Simulation summary

ordered In₀.₇₅Ga₀.₂₅P in P-43m was studied in DFT-LDA, where its computed largest eigenvalue gap in the neighborhood of the Fermi level equals 0.517 eV and its computed energy of the lowest unoccupied state relative to the highest occupied state equals 0.517 eV. Measurements on In0.75Ga0.25P (P63mc) find a band gap of 1.6 eV (nanostructure, 10 K, photoluminescence assigned to band-to-band emission).

The (10-10) surface plane of wurtzite CdTe in P6₃mc (15.9 Å film) was studied in GGA-PBEsol, where its electron affinity χ equals 4.15 eV. Measurements on CdTe (zinc blende, F-43m) find an electron affinity of 4.28 eV (300 K).

Within PET-OMAD-S (machine-learned potential), body-centered cubic Na is found to have a GH of 2.15 GPa, a Hill Young's modulus EH of 5.93 GPa, a C11 of 8.31 GPa, a C12 of 7.85 GPa, a C44 of 6.13 GPa and a polycrystalline Poisson's ratio ν (Hill average) of 0.377. Experiment gives it a shear modulus of 2.53 GPa (bcc, 298 K), a Young's modulus of 3.9 GPa (polycrystal, 295 K, nanoindentation), a C11 of 7 GPa (bcc, single crystal, 298 K), a C12 of 6.2 GPa (bcc, 298 K), a C44 of 4.19 GPa (single crystal, 299 K, adiabatic) and a Poisson's ratio of 0.34 (bcc, 298 K, annealed).

Within GGA-PBEsol, Al₂InN₃ in Cmc2₁ is found to have a ΘD (elastic) of 614.6 K.